According to r2SCAN, LaY₂GaN in P4/mmm has a mean atomic volume of 23.0 Å³ per atom.
At the r2SCAN level, Sc₁₁Pd₄Al₉ in Cmmm shows a mean atomic volume of 18.9 Å³ per atom.
At the r2SCAN level, Hg₃(PO₄)Cl in P2₁3 shows a mean atomic volume of 16.2 Å³ per atom. When it is measured, the volume is 15.83 Å³/atom (diffraction).
At the r2SCAN level, Ag2Au in Immm shows a mean atomic volume of 17.4 Å³ per atom.
At the r2SCAN+rVV10 level, LiTlAgCl₅ in C2/c shows a mean atomic volume of 24.3 Å³ per atom.
According to r2SCAN, Zr2ZnIn3 in Cmmm has a mean atomic volume of 20.8 Å³ per atom.
According to r2SCAN, TiTaZn₄ in Pmmm has a mean atomic volume of 15.0 Å³ per atom.
According to r2SCAN, TiRuAl in Cmcm has a mean atomic volume of 14.7 Å³ per atom.
At the r2SCAN+rVV10 level, LaAmCl₄ in C2/c shows a mean atomic volume of 26.8 Å³ per atom.
At the r2SCAN level, Ir₄Ag₂B₃ in Amm2 shows a mean atomic volume of 12.5 Å³ per atom.
According to r2SCAN, Y₅Mg in Cm has a mean atomic volume of 31.7 Å³ per atom.
According to r2SCAN, La₃Ni₈In in R3m has a mean atomic volume of 15.7 Å³ per atom.
According to r2SCAN, FeCu₂ in I4/mmm has a mean atomic volume of 11.7 Å³ per atom.
According to r2SCAN, LaNiCuAl in R3m has a mean atomic volume of 19.2 Å³ per atom.
At the r2SCAN level, CoIn₄ in Im3̄m shows a mean atomic volume of 22.9 Å³ per atom.
According to r2SCAN, Ba₂CdUO₆ in C2/m has a mean atomic volume of 16.1 Å³ per atom.
At the r2SCAN level, ZrRhGa in P6₃/mmc shows a mean atomic volume of 16.4 Å³ per atom.
At the r2SCAN level, NbFe₂Ru in F4̄3m shows a mean atomic volume of 13.8 Å³ per atom.
At the r2SCAN+U level, CuCrO₃ in P1̄ shows a mean atomic volume of 10.1 Å³ per atom.
According to r2SCAN+rVV10, Na₂CdSnSe₂S₂ in C2 has a mean atomic volume of 24.3 Å³ per atom.
At the r2SCAN level, Co₂NiGe in I4/mmm shows a mean atomic volume of 11.3 Å³ per atom.
At the r2SCAN level, ThGeO4 in I41/a shows a mean atomic volume of 12.8 Å³ per atom. Measurements on ThGeO4 (I41/amd) find a volume of 14.24 Å³/atom (diffraction).
According to r2SCAN, YbBiO₂I in P2₁/m has a mean atomic volume of 22.9 Å³ per atom.
At the r2SCAN level, LaAcPd2P2 in P-3m1 shows a mean atomic volume of 22.0 Å³ per atom.
At the r2SCAN+U+rVV10 level, Cu₃BrCl₃ in P6₃/m shows a mean atomic volume of 24.3 Å³ per atom.
According to r2SCAN, Ba₃Al₂(PO₄)₄ in P1̄ has a mean atomic volume of 14.5 Å³ per atom.
At the r2SCAN level, Li₄TcH₆ in C2/c shows a mean atomic volume of 8.8 Å³ per atom.
According to r2SCAN+rVV10, C₁₆H₈F₄I₂N₄ in P1̄ has a mean atomic volume of 12.1 Å³ per atom. Measurements on it find a volume of 13.42 Å³/atom (100 K, diffraction).
According to r2SCAN, RbAg₂F₄ in C2/c has a mean atomic volume of 17.2 Å³ per atom.
At the r2SCAN level, YScPt₄In₂ in P6̄m2 shows a mean atomic volume of 19.4 Å³ per atom.
At the r2SCAN+rVV10 level, AgSb₄ in P2₁/c shows a mean atomic volume of 29.4 Å³ per atom.
At the r2SCAN+rVV10 level, TaMo₂Se₆ in C2/m shows a mean atomic volume of 21.9 Å³ per atom.